| Compound | Space group | System | Method | Remark | Result | experimental value |
|---|---|---|---|---|---|---|
| Lu₃AsS₂ | P3̄m1, No. 164 | - | r²SCAN | - | volume 20.5 Å³ per atom | - |
| alpha-SnS | Pnma, No. 62 | - | MS1 | doubtful: the cell may not be fully relaxed | computed smallest direct gap 1.216 eV | smallest direct gap = 1.3 eV (orthorhombic, bulk) |
| Y₂NiSi | Amm2, No. 38 | - | vdW-DF3-opt2 | - | density of states within about 0.2 eV of the Fermi level 0.797 states/eV per atom; mean Fermi velocity 2.366 10⁵ m/s | - |
| CaLaPdZn2 | Imm2 | -1.2% biaxial strain in the (100) plane | r²SCAN | - | computed band gap 0.00 eV | - |
| TaHfW₃ | I4mm, No. 107 | - | GGA-PBEsol | - | resistivity at 300 K 10.1 μΩ cm | - |
| Pd₃In | Pm3̄m, No. 221 | -0.75% biaxial strain in the (111) plane | LDA | - | lowest optical phonon at the zone centre (negative if imaginary) 129.9 cm⁻¹ | - |
| LiC₂Se₂ | C2/m, No. 12 | - | HSE | - | volume 21.7 Å³ per atom | - |
| Ta | Pm-3n | - | r²SCAN | - | Poisson's ratio (Hill average) 0.349; longitudinal speed of sound in a polycrystal 4.292 km/s; transverse speed of sound in a polycrystal 2.067 km/s; elastic Debye temperature 261.4 K | Ta (Im-3m): Poisson's ratio = 0.334, longitudinal speed of sound = 4.16 km/s (300 K, Hill average of single-crystal elastic constants), transverse speed of sound = 2036 m/s (293 K); Ta (bcc, Im-3m): Debye temperature = 240 K |
| D019 MoIr₃ | - | - | HSE | - | density of states within about 0.2 eV of the Fermi level 0.421 states/eV per atom | - |
| HfNbC₂ | Pmmn, No. 59 | - | GGA-PBEsol | - | lowest optical phonon at the zone centre (negative if imaginary) 137.5 cm⁻¹; electron-phonon coupling constant λ 0.623; electrons' mean free path at 300 K 5.184 nm | - |
| AlGa | P6̄m2, No. 187 | - | PBEsol+D3(BJ)+SOC | doubtful | mean Fermi velocity 14.97 10⁵ m/s | - |
| As₃P | P1̄, No. 2 | - | rVV10 | - | formation energy 0.04 eV per atom | - |
| CaCdGe | P4/nmm, No. 129 | - | GGA-PBEsol | - | volume 23.0 Å³ per atom | - |
| Fe₄SbAs | Imma, No. 74 | - | GGA-PBEsol | - | net magnetic moment 1.36 μB per atom | - |
| Ba₃CaTe₄ | Cmmm, No. 65 | - | PET-MAD-S 1.6+D3(BJ) (machine-learned potential) | - | lowest optical phonon at the zone centre (negative if imaginary) 42.11 cm⁻¹ | - |
| α-VIr | Cmmm, No. 65 | +2.4% uniaxial strain along [010] | HSE12s | without LO-TO splitting | highest zone-center phonon frequency 403 cm⁻¹ | - |
| hafnon (HfSiO₄) | - | - | LDA | - | volume 10.6 Å³ per atom | volume = 10.73 Å³/atom (diffraction) |
| Li2BeSnTe4 | I-4 | - | MACE-MPA-0 (machine-learned potential) | - | bulk modulus 29 GPa | - |
| TiPtCu | P-6m2 | - | HSE | without LO-TO splitting | highest zone-center phonon frequency 241 cm⁻¹ | - |
| YRuCu | Imma, No. 74 | +2% biaxial strain in the (001) plane | PET-OMat-S (machine-learned potential) | - | lowest optical phonon at the zone centre (negative if imaginary) 100.3 cm⁻¹ | - |
| BaSrFe₄P₂As₂ | Amm2, No. 38 | - | TPSS | - | density of states within about 0.4 eV of the Fermi level 0.697 states/eV per atom | - |
| KNaLiSb | R3m | - | PET-OMat-S (machine-learned potential) | - | lowest optical phonon at the zone centre (negative if imaginary) 76.30 cm⁻¹; mean lattice thermal conductivity at 300 K 1.533 W/(m K); lattice thermal conductivity across the c axis at 300 K 1.926 W/(m K); lattice thermal conductivity along the c axis at 300 K 0.747 W/(m K); mean lattice thermal conductivity at 300 K with a single isotope of each element 1.539 W/(m K) | - |
| C40 CrSi₂ | P6₂22, No. 180 | - | PET-OMAD-S (machine-learned potential) | - | volume 11.6 Å³ per atom | volume = 12.02 Å³/atom (diffraction) |
| Pt₆SnPb₅ | R32, No. 155 | -1.5% biaxial strain in the (0001) plane | r²SCAN+SOC | - | density of states within about 0.4 eV of the Fermi level 0.431 states/eV per atom; energy relative to the unstrained cell 6.459 meV/atom; mean in-plane stress, positive in tension -3.165 GPa | - |